Compound  Symmetry  Case  Functional  Result  experiment
Zr2S3  #12  -0.75% axial strain in the [100] direction  r2SCAN  cell volume per atom 20.4 Å^3/atom  -
GaIn4Sb2As3  #8  +0.5% biaxial strain parallel to (100)  HSE06  theoretical E_g^dir 0.174 eV  -
MnSn2  I4/mcm  +0.8% uniaxial strain along [001]  PBEsol+DMFT  largest long-lived d-shell local moment in the paramagnetic state 2.205 μB; largest instantaneous d-electron local moment 2.771 μB  -
SiS2  #14  -  rVV10  cell volume per atom 24.4 Å^3/atom  SiS2 (I-42d): volume = 21.34 Å³/atom (diffraction)